Calculated properties

Crystal, Symmetry, Case, observed, Functional, Atomic volume [Å³/atom]
zincblende InP, -, -, volume 25.41 Å³/atom (diffraction), PET-MAD-S 1.6 (machine-learned potential), 26
3C-SiC, F-43m, +3% biaxial strain in the (110) plane, unstrained SiC (F-43m): volume 10.35 Å³/atom (diffraction), DFT (LDA), 11